Simulation summary

LiNbO3 in #160 was studied in GW (G0W0@PBE) (remark: doubtful: differences from other cells or methods may come from unequal k-meshes, smearings or other settings), where its theoretical direct band gap equals 5.354 eV. In experiments on LiNbO3 (R3c), the smallest direct gap is 4.12 eV (optical absorption).